First-principles data

Ir4CuAl2Ga [Fmm2] | PET-OMAD-S (machine-learned potential) | ΔE_mix vs. I4/mmm Ir₄CuGa₃ and I4/mmm Ir₄CuAl₃ 3.971 meV per atom
InAlGaP2As [C2] | DFT-LDA | computed energy band gap 0.9 eV
SrPdBi₂O₆ [R3], Sb replacing Bi (site 2 of 2), on 1 of 8 sublattice sites | DSH (remark: doubtful: the cells may differ in a second way, such as a distortion that only some of them made, so their differences needn't come from the stated change) | computed largest Eg near the Fermi energy 2.343 eV | computed energy gap between occupied and unoccupied states 2.343 eV
U₂Ir₂Ga [P4/mbm] | MACE-MPA-0 (machine-learned potential) | K0 148 GPa
Ag2In3Sn2 [C2/m], (110) surface, 8.4 Å film | DFT-LDA (remark: doubtful: it includes the strain energy of another functional's geometry) | γ_surf 0.5 J/m²
hexagonal Sb₂Te [P3̄m1] | r2SCAN meta-GGA | electronic DOS in a window of about ±0.4 eV centered on the Fermi energy 0.155 states/eV per atom
BaBrI [P-62m] | r2SCAN meta-GGA | average electron effective mass 0.58 m0
SrMnNiAs2 [I-4m2], Co substituting for Mn, 1 in 5 | PBEsol+DMFT | maximum long-time d-shell magnetic moment in the paramagnetic phase 3.161 μB | maximum instantaneous local moment of a d shell 3.416 μB
HfTaW2Si2 [Fmm2], Ti substituting for W, 8.33% Ti | r2SCAN meta-GGA | electronic DOS in a window of about ±0.4 eV centered on the Fermi energy 0.615 states/eV per atom
Pd₅S [P1̄] | HSE06 hybrid DFT | computed energy band gap 0.0 eV
Mg₄SnSiO₈ [C2/m], neutral O vacancy (next to 3 Mg and 1 Si), 28 atoms per supercell, pure elements as reference | MACE-MPA-0 (machine-learned potential) | formation energy 6.7 eV
AgSnCl₃ [R3̄] | HSE06 hybrid DFT | computed minimum vertical band gap 3.896 eV
NbSn₂S₆ [R3̄], neutral Li interstitial, 36 atoms per supercell, pure elements as reference | PET-OMat-S (machine-learned potential) (remark: doubtful: it includes the strain energy of another functional's geometry) | formation energy -2.2 eV
Ti₃Ga [Pmmn], (100) surface plane, thickness t = 9.2 Å | DFT (PBEsol) | WF 4.4 eV
AgTl₃Te₂ [P2₁/c], neutral Te antisite on the Tl site (8-fold site), 24 atoms per supercell, pure elements as reference | DFT (PBEsol) | formation energy 1.1 eV
Ta₂Co₂Al [P4/mbm], (100) surface plane, thickness t = 6.8 Å | r2SCAN meta-GGA | ⟨dNN⟩ 2.481 angstrom | slab thickness d between the centres of the outermost atoms 5.362 angstrom | minimum interatomic distance 2.399 angstrom
NbW2MoB4 [Amm2], Al substituting for B (site 1 of 3), 1 in 12 | r2SCAN meta-GGA | energy of substitution 2.9 eV
CaPdCuGa2 [I-4m2], (100) surface, 8.5 Å film | DFT (PBEsol) | computed energy band gap 0.0 eV
Zn₃SSeTe [Imm2], Cl replacing Se, on 1 of 5 sublattice sites | r²SCAN+D4 | energy of substitution 1.5 eV
LaPt₃Au [Imm2] | DFT (PBEsol) (remark: doubtful: the cell and its end members may not have kept one structure) | ΔE_mix vs. I4/mmm LaAu₄ and I4/mmm LaPt₄ 11.07 meV per atom
AgHgPS₄ [I4̄] | DFT (PBEsol) | computed energy band gap 1.4 eV; vs observed: AgHgPS4 (Pc): band gap 2.63 eV (optical band gap)
Fr₂Ga₃ [Fmmm], Sn replacing Ga (5-fold site), on 1 of 18 sublattice sites | r2SCAN meta-GGA | computed energy gap between occupied and unoccupied states 0.000 eV
SrAg2AlSe4 [I222], (001) surface, 3.9 Å film | DFT (PBEsol) | γ_surf 0.4 J/m²
Zr₃SnN [Cmcm], Al replacing Sn, on 1 of 6 sublattice sites | r2SCAN meta-GGA | lattice parameter a 3.432 angstrom | lattice constant b 11.78 angstrom | c lattice constant 9.019 angstrom | mean dopant-site bond length (CN = 8) 2.946 angstrom | per-atom volume change ΔV/V0 -0.777 %